Computed values

compound & symmetry & functional & V/N [Å³/atom] & experiment \\
\hline
TaNO & C2/m & PET-OMat-S (machine-learned potential) & 14 & volume 13.51 Å³/atom (diffraction) \\